## TlBiTe2 [R-3m]
r2SCAN+rVV10 results
calculated band gap: 0.56 eV

## post-perovskite IrNaO3, (011)-oriented surface
DFT-r2SCAN results
E_vac − E_F: 5.52 eV

## MgSiO3 [Pbcn], interstitial Ag
the study of a defect (r2SCAN, against HSE06's band edges) results
defect formation energy at mid-gap under the most favorable growth conditions: 3.76 eV
formation energy of the interstitial with the Fermi level at midgap, referenced to the pure element: 3.76 eV

## SnLiSbSe3 [#156]
DFT-HSE06 results
calculated band gap: 0.37 eV

## Ti2Sc2O7 [#12], neutral O vacancy defect
r2SCAN with the RPA's correction results
formation energy of a neutral O vacancy including the random phase approximation correction: 5.81 eV

## Ni2ZrTe3 [P21/m], (10-1) surface
r2SCAN+rVV10 results
surface energy per unit area: 0.20 J/m2

## HfBaN2 [#129]
DFT-HSE06 results
calculated band gap: 2.34 eV
lab value: band gap = 2.17 eV (polycrystal, optical absorption edge)

## TiHf7O16 [#1]
DFT-r2SCAN results
calculated band gap: 3.46 eV

## Bi4MnSi5O18 [Pm]
DFT-HSE06 results
E_f: -2.12 eV atom⁻¹

## Cr3Ta13 [#38]
DFT-r2SCAN results
total magnetic moment per atom: 0.00 μ_B/atom

## TbPdIn [P-62m], (11-21) surface
the study of adsorption in HSE06+D4 (starting from r2SCAN's structures) results
remark: on one of two sides that nearly tie
energy of adsorption of hydrogen from D4-corrected HSE06: -0.73 eV
energy of adsorption of sulfur from D4-corrected HSE06: -2.73 eV
HSE06+D4 adsorption energy difference (H minus S): 2.00 eV

## Cd4MgS5 [#82]
r2SCAN+U, scaled to measurement results
r²SCAN+U emission energy E_em of Mn²⁺: 2.27 eV